Computed values

Calculations on WGa in C2/m with r2SCAN meta-GGA yield a volume per atom of 17.4 A^3/atom. With r²SCAN+U, we obtain for Ni2ScNbO6 in P21/c a volume per atom of 11.1 A^3/atom. Calculations on Ba2Y2CuPtO8 in Pnma with r²SCAN+U yield a volume per atom of 13.9 A^3/atom. As measured, Ba2Y2CuPtO8 (Pnma) has a volume of 13.83 Å³/atom (diffraction). Calculations on PmUSn3 in Pmmn with r2SCAN meta-GGA yield a volume per atom of 27.9 A^3/atom. With r²SCAN+rVV10, we obtain for Ni2Cu3Bi3 in C2/m a volume per atom of 18.3 A^3/atom. Calculations on Co2Al2S5 in I-4m2 with r²SCAN+rVV10 yield a volume per atom of 17.4 A^3/atom. Calculations on HgCdZn2Te4 in I-42m with r²SCAN+rVV10 yield a volume per atom of 31.2 A^3/atom. Calculations on GaAlGeO5 in P-1 (no spin) with r²SCAN+U yield a volume per atom of 10.1 A^3/atom.